Calculated properties

Si4C3Ge (space group Amm2), +2.4% uniaxial strain along [010]; GGA-PBEsol; theoretical band gap: 0.00 eV
ordered Sn0.5Ge0.5Se (space group R-3m, no. 166), uniaxial [11-20] strain of +3.6%, laterally clamped; r²SCAN; theoretical band gap: 0.00 eV
SrLi (space group Pm-3m, no. 221); LDA (VWN); theoretical band gap: 0.00 eV
InGa4AlP6 (space group P3m1); r²SCANh; theoretical band gap: 1.92 eV
WP (space group P63/mmc, no. 194), 2.5 GPa, wurtzite starting geometry; RPBE; theoretical band gap: 0.00 eV; vs observed: WP (B31, Pnma) at ambient pressure: band gap = 0 eV (a metal, no gap)
Cs2SiBrI5 (space group I4mm, no. 107); LDA; theoretical band gap: 0.00 eV
Ca3Zn2O5 (space group R-3m, no. 166); r²SCAN; theoretical band gap: 3.36 eV
ordered Sn0.75Si0.25C (space group P-43m, no. 215); GLLB-SC; theoretical band gap: 2.36 eV
ordered SnS1.25Se0.75 (space group Cm, no. 8); revPBE; theoretical band gap: 0.65 eV; vs observed: SnS1.25Se0.75 (alloy, P-3m1): optical gap = 1.71 eV (300 K, piezoreflectance)
AsS (space group C2/c, no. 15); r²SCAN+D3(BJ); theoretical band gap: 1.87 eV; vs observed: AsS (α-realgar, P21/c): band gap = 2.4 eV
ordered Ge0.8Si0.2 (space group Imma, no. 74), biaxially strained by -3% in the (010) plane, cell otherwise fixed; GGA-PBE; theoretical band gap: 0.18 eV; vs observed: unstrained Ge0.8Si0.2 (alloy, Fd-3m): band gap = 0.86 eV (single crystal)
InF3 (space group Pm-3m); AM05; theoretical band gap: 3.29 eV; vs observed: InF3 (R-3c): band gap = 8.2 eV
MgZnAs2O7 (space group C2/m, no. 12), 67% unlike-species pairs, C2 ordering; HSE06@PBE (remark: doubtful: the cells may differ in a second way, such as a distortion that only some of them made, so their differences needn't come from the stated change); theoretical band gap: 4.43 eV
zinc-blende GaSb (space group F-43m), +1% biaxial strain in the (001) plane; RPBE+D3; theoretical band gap: 0.00 eV; vs observed: unstrained GaSb (F-43m): band gap = 0.8 eV (80 K, optical absorption edge)
CsCdBr3 (space group P63/mmc), -0.5% uniaxial strain along [0001]; PBE0; theoretical band gap: 4.67 eV; vs observed: unstrained CsCdBr3 (P63/mmc): optical gap = 4.1 eV (experimental value quoted from earlier work)
Li2H2OSe (space group Pm, no. 6); GGA-PBEsol; theoretical band gap: 1.95 eV
ZnWO4, sheet; HSE06@PBE; theoretical band gap: 5.57 eV
InGa2As3 (space group Imm2, no. 44), biaxially strained by +1% in the (010) plane, cell otherwise fixed; HSEsol; theoretical band gap: 0.68 eV
α-HgI2 (space group P42/nmc); HSE06@PBE; theoretical band gap: 1.94 eV; vs observed: band gap = 2.14 eV (red, polycrystal, 298 K, reflection)
ordered SiAs0.5P0.5, two-dimensional (2D) nanosheet; HSE; theoretical band gap: 2.53 eV
ZrNbCN (space group P4/mmm, no. 123), (001) in-plane biaxial strain of +3.6%; LDA; theoretical band gap: 0.00 eV
In2GeSiO7 (space group Cm, no. 8), biaxially strained by +1.6% in the (100) plane, cell otherwise fixed; HSE06@PBE; theoretical band gap: 3.98 eV
ZrS2 (space group P-3m1, no. 164); r²SCAN+rVV10; theoretical band gap: 1.16 eV; vs observed: band gap = 1.68 eV (n-type)
CaZrC4 (space group P-1, no. 2); GGA-PBEsol; theoretical band gap: 0.00 eV
In4TeSe2S (space group P3m1, no. 156), 12% unlike-species pairs, P3m1 ordering; PBE+D4; theoretical band gap: 0.17 eV
CaH4ZnO4, two-dimensional (2D) nanosheet, biaxial strain ε_∥ = -0.5%; HSE06@PBE; theoretical band gap: 4.69 eV
Mg3ZnO4 (space group Pm-3m), +2.4% uniaxial strain along [111]; GLLB-SC; theoretical band gap: 4.16 eV
wurtzite ZnS (space group P63mc, no. 186), under uniaxial strain of +1% in the [0001] direction; GW (G₀W₀@PBE); theoretical band gap: 3.15 eV; vs observed: unstrained ZnS (2H, P63mc): band gap = 3.91 eV (2 K, gap at Gamma)
ScLuO3 (space group R-3c); HSE06+D3(BJ); theoretical band gap: 4.75 eV
Bi3SbTe6, two-dimensional (2D) nanosheet, biaxial strain ε_∥ = -3%; HSE; theoretical band gap: 1.44 eV
PbZrO3 (space group P4mm, no. 99); revPBE; theoretical band gap: 2.18 eV
ilmenite-type LiNbO3, under an applied pressure of 8 GPa; HSE06@PBE; theoretical band gap: 5.78 eV; vs observed: LiNbO3 (R3c) at ambient pressure: optical gap = 3.7 eV (single crystal)